At the r2SCAN, from the Fermi surface level, LuSi [Cmcm] shows a directionally averaged Drude plasma energy of 4.27 eV. At the r2SCAN+rVV10, from the Fermi surface level, Hg2Sr [P6/mmm, hexagonal] shows a directionally averaged Drude plasma energy of 4.59 eV. According to r2SCAN+rVV10, from the Fermi surface, TlNi2Te2 [I4/mmm] has a directionally averaged Drude plasma energy of 3.72 eV. According to r2SCAN+rVV10, from the Fermi surface, Y5Si3 [P63/mcm] has a directionally averaged Drude plasma energy of 1.68 eV. At the r2SCAN+rVV10, from the Fermi surface level, NiBi6Br [Cm] shows a directionally averaged Drude plasma energy of 2.20 eV. According to r2SCAN+rVV10, from the Fermi surface, La3Ge3I2 [C2/m, monoclinic] has a directionally averaged Drude plasma energy of 1.75 eV. According to a sum over the Fermi surface (r2SCAN on LDA's structure, without spin-orbit coupling), K2Au3Tl [Pmma] has a directionally averaged Drude plasma energy of 2.19 eV, a smallest principal plasma frequency of 1.90 eV, an ω_p (maximum over directions) of 2.67 eV, a √⟨v_F²⟩ of 7.36 10⁵ m/s, a ρ_0λ of 78.2 10⁻¹⁶ Ω m² and a (ρλ)_min (best transport axis) of 57.0 10⁻¹⁶ Ω m². At the r2SCAN, from the Fermi surface level, Tc4CaP2 [Cmmm, orthorhombic] shows a directionally averaged Drude plasma energy of 3.61 eV. At the r2SCAN, from the Fermi surface level, Fe2P-type dimanganese phosphide [P-62m, hexagonal] shows a directionally averaged Drude plasma energy of 2.53 eV. At the r2SCAN, from the Fermi surface level, Fe8C [I4/mmm, tetragonal] shows a directionally averaged Drude plasma energy of 4.36 eV. At the r2SCAN, from the Fermi surface level, Mn2VB4 [Immm, orthorhombic] shows a directionally averaged Drude plasma energy of 3.96 eV. At the r2SCAN, from the Fermi surface level, CsTl7 [R-3m] shows a directionally averaged Drude plasma energy of 3.35 eV. According to a sum over the Fermi surface (r2SCAN on LDA's structure, without spin-orbit coupling), Ta3Te2 [I4/mmm, tetragonal] has a directionally averaged Drude plasma energy of 4.46 eV, a smallest principal plasma frequency of 1.99 eV, an ω_p (maximum over directions) of 5.27 eV, a √⟨v_F²⟩ of 6.30 10⁵ m/s, a ρ_0λ of 16.4 10⁻¹⁶ Ω m² and a (ρλ)_min (best transport axis) of 12.0 10⁻¹⁶ Ω m². At the r2SCAN, from the Fermi surface level, Cu3BaTeS2 [Ama2, orthorhombic] shows a directionally averaged Drude plasma energy of 2.30 eV. At the r2SCAN+rVV10, from the Fermi surface level, HfTaPb5Te [Pmmn] shows a directionally averaged Drude plasma energy of 4.75 eV. According to r2SCAN+rVV10, from the Fermi surface, AlCuRe [P4/nmm, tetragonal] has a directionally averaged Drude plasma energy of 4.26 eV. In the lab, Ni2CaAs2 (I4/mmm) shows a plasma energy of 4.34 eV (single crystal, in the basal plane, 300 K, ab-plane reflectance). At the PBE, from the Fermi surface level, Ni2CaAs2 [I4/mmm, tetragonal] shows a directionally averaged Drude plasma energy of 4.71 eV. At the r2SCAN+rVV10, from the Fermi surface level, La4Ge4Br [I-4m2, tetragonal] shows a directionally averaged Drude plasma energy of 1.98 eV. At the r2SCAN, from the Fermi surface level, AlMo3Si5 [C2, monoclinic] shows a directionally averaged Drude plasma energy of 2.57 eV. At the r2SCAN, from the Fermi surface level, IrNi2Nb [Pmmn, orthorhombic] shows a directionally averaged Drude plasma energy of 2.29 eV. According to PBEsol, from the Fermi surface, IrHf3 [I-42m, tetragonal] has a directionally averaged Drude plasma energy of 1.92 eV. At the r2SCAN, from the Fermi surface level, Mn3GeH [Pm-3m, cubic] shows a directionally averaged Drude plasma energy of 3.08 eV. According to r2SCAN, from the Fermi surface, Ti2V2AlC2N [P63/mmc] has a directionally averaged Drude plasma energy of 1.25 eV. According to r2SCAN, from the Fermi surface, BaIr2P2 [I4/mmm] has a directionally averaged Drude plasma energy of 4.34 eV. According to r2SCAN, from the Fermi surface, AlAuTi [P6_3/mmc, hexagonal] has a directionally averaged Drude plasma energy of 2.82 eV. According to r2SCAN, from the Fermi surface, Mo6NaSe8 [R-3, rhombohedral] has a directionally averaged Drude plasma energy of 1.35 eV. At the r2SCAN+rVV10, from the Fermi surface level, Nb2InCS2 [P-3m1, trigonal] shows a directionally averaged Drude plasma energy of 4.90 eV. According to r2SCAN, from the Fermi surface, InTh3 [Pm-3m, cubic] has a directionally averaged Drude plasma energy of 4.24 eV. At the r2SCAN+rVV10, from the Fermi surface level, ReWTe2 [Pm, monoclinic] shows a directionally averaged Drude plasma energy of 1.73 eV. At the PBEsol, from the Fermi surface level, Ta2PdSe6 [C2/m, monoclinic] shows a directionally averaged Drude plasma energy of 1.90 eV. At the r2SCAN+rVV10, from the Fermi surface level, Ir2Ba [P6/mmm, hexagonal] shows a directionally averaged Drude plasma energy of 3.94 eV. At the r2SCAN, from the Fermi surface level, Ta2B3Se [P-3m1] shows a directionally averaged Drude plasma energy of 3.89 eV.